How well do first-principles methods describe Gd2SnS5 (Pbam)?

Density. Calculations give 5.8 g/cm³ with r²SCAN, 5.74 g/cm³ with GGA-PBE and 5.88 g/cm³ with r²SCAN+rVV10. Experiment gives 5.907 g/cm³ (orthorhombic, from X-ray cell).

Volume. Calculations give 21.55 Å³/atom with PBE+U, 20.95 Å³/atom with r²SCAN+rVV10, 21.24 Å³/atom with r²SCAN and 21.46 Å³/atom with GGA-PBE. Measurements give 20.85 Å³/atom (293 K, diffraction).